Computed values

Compound & Symmetry & Case & Functional & Remark & Result & lab value \\
\hline
MgSc$_{2}$SiO$_{6}$ & No. 148 & - & MACE-MPA-0 (machine-learned potential) & - & min. optical phonon freq. at Γ (imag. as negative) 222.4 1/cm & - \\
Ta$_{2}$WNb$_{3}$ & No. 38 & - & PET-MAD-S 1.6 (machine-learned potential) & without LO-TO splitting & highest Γ-point phonon frequency 186 1/cm & - \\
WAlO$_{4}$ & No. 12 & +4.5% shear strain between [100] and [010] & HSE06 & - & theoretical energy band gap 2.33 eV & - \\
Cs$_{3}$Nb$_{2}$BiO$_{9}$ & No. 164 & - & vdW-DF3-opt1 & doubtful: the gap is so narrow that the bands may be inverted & direction-averaged hole mass m$_{h}$ (harmonic mean) 1.422 m_0 & - \\
fcc gold & - & +0.75% uniaxial strain along [111] & HSE06 & - & DOS near E$_{F}$ (about ±0.2 eV) 0.235 states/eV per atom; average v$_{F}$ 16.32 10⁵ m/s; E$_{strained}$ − E$_{unstrained}$ 0.533 meV/atom; σ (uniaxial, tension positive) 0.954 GPa & - \\
RbK2TeF & P4/mmm & - & HSE06 & - & volume per atom 31.3 Å^3/atom & - \\
AgCu$_{5}$ & No. 155 & - & PET-OMAD-S (machine-learned potential) & - & bulk modulus B$_{0}$ 150 GPa & - \\
Y$_{2}$NiCu & No. 38 & - & r²SCAN & - & volume per atom 20.7 Å^3/atom & - \\
Pb$_{2}$ZrTaO$_{6}$ & No. 160 & - & SevenNet-0 (machine-learned potential) & without LO-TO splitting & highest Γ-point phonon frequency 745 1/cm & - \\
Al$_{2}$SnSe & No. 122 & - & PET-OMat-S (machine-learned potential) & - & arithmetic mean of the Voigt and Reuss shear moduli 23.97 GPa; VRH-averaged elastic modulus E 61.02 GPa; stiffness matrix element C11 65.26 GPa; stiffness matrix element C12 37.88 GPa; stiffness matrix element C13 31.80 GPa; stiffness matrix element C33 69.12 GPa & - \\
M'-LuTaO4 & P2/c & - & HSE06+BSE & doubtful & exciton binding energy (lowest direct state) 1.089 eV; excitation energy of the lowest-lying bright excitonic state 5.192 eV; n(589 nm) with excitonic effects 2.205 & - \\
HfCrAg & No. 129 & - & HSE03 & - & theoretical energy band gap 0.00 eV & - \\
Ga$_{3}$AlP$_{2}$As$_{2}$ & No. 8 & - & GFN1-xTB (tight binding) & - & volume per atom 22.7 Å^3/atom & - \\
ZrCdIn$_{2}$ & No. 123 & - & MACE-MPA-0 (machine-learned potential) & without LO-TO splitting & highest Γ-point phonon frequency 166 1/cm & - \\
Ca$_{2}$ScS$_{3}$ & No. 164 & - & HSE06 & - & DOS near E$_{F}$ (about ±0.2 eV) 0.242 states/eV per atom & - \\
α-bismuth sesquioxide & - & +0.8% biaxial strain in the (001) plane & PBEsol & - & E$_{strained}$ − E$_{unstrained}$ 0.795 meV/atom; mean in-plane normal stress in the tension-positive convention 0.947 GPa & - \\
Zr$_{4}$Si$_{2}$CN & No. 164 & -1.5% biaxial strain in the (0001) plane & r²SCAN & - & lattice constant a 3.244 Å; unit-cell edge length c 13.66 Å; crystal density 5.962 g/cm³; ⟨d$_{NN}$⟩ 2.415 Å; shortest Zr nearest-neighbour distance 2.272 Å; maximum distance from Zr to its first-shell neighbors 2.287 Å & - \\
YAgOTe & No. 166 & - & MACE-MPA-0 (machine-learned potential) & without LO-TO splitting & highest Γ-point phonon frequency 428 1/cm & - \\
NaAgCdGeSe4 & I-4 & +1% uniaxial strain along [100] & HSE06 & - & theoretical energy band gap 1.83 eV & - \\
Co$_{2}$Cu$_{5}$Ni & No. 10 & - & PBEsol & - & magnetization M 0.39 Bohr magnetons per atom & - \\
RuNiZn2 & P4/mmm & - & r²SCAN & - & min. optical phonon freq. at Γ (imag. as negative) 170.5 1/cm & - \\
HfAg & No. 129 & - & PBEsol & - & theoretical energy band gap 0.00 eV & - \\
Y$_{2}$PtAu & No. 225 & - & r²SCAN & - & crystal density 10.73 g/cm³; ⟨d$_{NN}$⟩ 3.059 Å; lattice constant a 7.065 Å; average of the 8 shortest interatomic distances from the Au site 3.059 Å & - \\
BaCdO$_{2}$ & No. 152 & on the lattice of BaZnO2 & r²SCAN & - & min. optical phonon freq. at Γ (imag. as negative) -34.44 1/cm; mean high-frequency relative permittivity 4.414; mean long-wavelength refractive index 2.101; extraordinary minus ordinary refractive index 0.001 & - \\
Be$_{2}$MgCdSe$_{4}$ & No. 82 & - & HSE06 & - & E$_{f}$ -0.98 eV/atom & - \\
PtGe & P213 & - & HISS & - & volume per atom 16.0 Å^3/atom & PtGe (Pnma): volume 16.14 Å³/atom (diffraction) \\
LaIn$_{2}$BiTe$_{4}$ & No. 10 & - & PBEsol & - & arithmetic mean of the Voigt and Reuss shear moduli 17.46 GPa; VRH-averaged elastic modulus E 44.22 GPa; ν$_{H}$ 0.266; longitudinal wave velocity of the polycrystalline aggregate 2.868 km s⁻¹; transverse acoustic velocity v$_{T}$ in polycrystalline form 1.619 km s⁻¹; θ$_{D}$ from elastic constants 165.7 K & - \\
In$_{3}$NAs$_{2}$ & No. 156 & +2% biaxial strain in the (10-10) plane & LDA & - & DOS near E$_{F}$ (about ±0.2 eV) 0.141 states/eV per atom; E$_{strained}$ − E$_{unstrained}$ 6.680 meV/atom; mean in-plane normal stress in the tension-positive convention 2.302 GPa & - \\
AgCoSe$_{2}$ & No. 122 & - & PBEsol & - & DOS near E$_{F}$ (about ±0.2 eV) 0.919 states/eV per atom; highest spin moment of any atom 1.226 Bohr magnetons & - \\
Li$_{3}$SbSe$_{2}$S$_{2}$ & No. 42 & - & HSE06 & - & crystal density 3.224 g/cm³; ⟨d$_{NN}$⟩ 2.423 Å; lattice constant a 8.180 Å; b 8.230 Å; unit-cell edge length c 11.16 Å; mean separation ⟨d⟩ between sulfur and its 4 closest neighbors 2.430 Å & - \\
Sr$_{2}$CrO$_{2}$Cl$_{2}$ & No. 139 & on the lattice of Sr2CoO2Cl2 & PBEsol & - & magnetization M 0.57 Bohr magnetons per atom & - \\
PtCdAgZn & No. 99 & on the lattice of PtAuAgZn & PBEsol & doubtful & average v$_{F}$ 8.345 10⁵ m/s & - \\